{"formula": "NaBiF4", "sg": "R-3m", "xc": "PBE+D3", "direction-averaged hole mass m_h (harmonic mean) [m₀]": 3.266}
{"formula": "calcium hydride iodide (CaHI)", "case": "two-dimensional crystal", "xc": "PBE0@PBE", "calculated band gap [eV]": 5.79}
{"formula": "ordered W0.5Mo0.5Al5", "sg": "No. 149", "case": "[11-20]–[1-100] shear strain: +2.25%", "xc": "PET-OMat-S (machine-learned potential)", "total energy per atom referenced to zero strain [meV/atom]": 2.108, "shear stress [GPa]": 2.000}
{"formula": "Pd2Co2SeSTe2", "sg": "No. 156", "xc": "PBE", "mean density of states in a window of roughly ±0.2 eV centred on E_F [states/eV per atom]": 0.789}
{"formula": "Pb3ZrTi2O9", "sg": "No. 6", "case": "-0.8% uniaxial strain parallel to [001]", "xc": "PBEsol", "unit-cell parameter a [angstrom]": 5.812, "cell length b [angstrom]": 3.970, "cell length c [angstrom]": 8.865, "ρ_calc [g/cm³]": 8.015, "mean nearest-neighbor separation [angstrom]": 2.017, "shortest bond length from Ti to its first coordination sphere [angstrom]": 1.753}
{"formula": "RbLiGe2Cl6", "sg": "No. 123", "case": "under 3 GPa", "xc": "PET-MAD-S 1.6 (machine-learned potential)", "average volume per atom [Å³ per atom]": 25.9}
{"formula": "Sc2Ni2Sn", "sg": "No. 127", "xc": "r²SCAN", "average volume per atom [Å³ per atom]": 16.9, "experimental value": "volume 17.00 Å³/atom (diffraction)"}
{"formula": "GaBP2", "sg": "No. 115", "xc": "r²SCAN", "average volume per atom [Å³ per atom]": 15.8}
{"formula": "Mo4SSe6Te", "sg": "No. 6", "xc": "PBE+D3(BJ)", "formation enthalpy [eV per atom]": -0.66}
{"formula": "beta-LiAsSe2", "xc": "r²SCAN", "remark": "doubtful: it includes the strain energy of another functional's geometry", "formation enthalpy [eV per atom]": -0.64}
{"formula": "HgZn3S4", "sg": "Cm", "xc": "PBE", "electron band mass [m₀]": 0.13}
{"formula": "PbSnP2", "sg": "No. 160", "case": "+4.5% biaxial strain parallel to (0001)", "xc": "r2SCAN+D3(BJ)", "total energy per atom referenced to zero strain [meV/atom]": 33.65, "average of the two in-plane principal stresses (tension taken as positive) [GPa]": 3.656}
{"formula": "Li2TaNbO6", "sg": "No. 83", "case": "under 3 GPa", "xc": "PBE", "calculated smallest direct gap [eV]": 2.361}
{"formula": "ordered Ga0.6Al0.4P", "sg": "No. 8", "case": "-2% uniaxial strain parallel to [100]", "xc": "LDA", "unit-cell parameter a [angstrom]": 12.45, "cell length b [angstrom]": 3.840, "cell length c [angstrom]": 9.367, "ρ_calc [g/cm³]": 3.536, "mean nearest-neighbor separation [angstrom]": 2.324, "shortest bond length from P to its first coordination sphere [angstrom]": 2.317}
{"formula": "rhombohedral barium titanium oxide", "xc": "HSE06", "calculated smallest direct gap [eV]": 4.150, "experimental value": "BaTiO3 (tetragonal, P4mm): smallest direct gap 3.13 eV (single crystal, 298 K, from k^2 extrapolation, optical absorption edge)"}
{"formula": "Na4PbO4", "sg": "P-1", "xc": "PBE+D3(BJ)", "remark": "doubtful", "direction-averaged hole mass m_h (harmonic mean) [m₀]": 1.587}
{"formula": "TaOSe", "sg": "No. 31", "xc": "PBEsol", "formation enthalpy [eV per atom]": -1.43}
{"formula": "copper indium ditelluride (CuInTe2)", "sg": "No. 12", "xc": "PBE+D4", "mean density of states in a window of roughly ±0.2 eV centred on E_F [states/eV per atom]": 0.635, "average electron speed at the Fermi level [10⁵ m/s]": 6.076}
{"formula": "GaAl2N3", "sg": "Cm", "case": "Cm order with 50% unlike pairs", "xc": "PBE0@PBE", "calculated band gap [eV]": 5.15, "experimental value": "GaAl2N3 (alloy, P63mc): band gap 4.87 eV (film, optical transmittance and reflectance)"}
{"formula": "CuZnS2", "sg": "No. 156", "xc": "PET-MAD-S 1.6 (machine-learned potential)", "Hill shear modulus [GPa]": 25.34, "E_VRH [GPa]": 68.60, "elastic constant C11 [GPa]": 109.8, "elastic constant C12 [GPa]": 62.73, "elastic constant C13 [GPa]": 53.94, "elastic constant C33 [GPa]": 144.2}
{"formula": "GaAlSb2", "sg": "Cm", "case": "+1.6% uniaxial strain along [001]", "xc": "PET-OMAD-S (machine-learned potential)", "total energy per atom referenced to zero strain [meV/atom]": 1.403, "uniaxial stress (+ tensile, − compressive) [GPa]": 0.989}
{"formula": "W3Ge2Si4", "sg": "No. 42", "xc": "WC", "remark": "doubtful", "mean density of states in a window of roughly ±0.2 eV centred on E_F [states/eV per atom]": 0.120}
{"formula": "Mo3ReS4Se4", "sg": "Pm", "case": "-2.4% biaxial strain in the (001) plane", "xc": "PBE", "mean density of states in a window of roughly ±0.4 eV centred on E_F [states/eV per atom]": 0.221}
{"formula": "RbAgO", "sg": "No. 139", "xc": "HSE06@PBE", "calculated band gap [eV]": 3.02}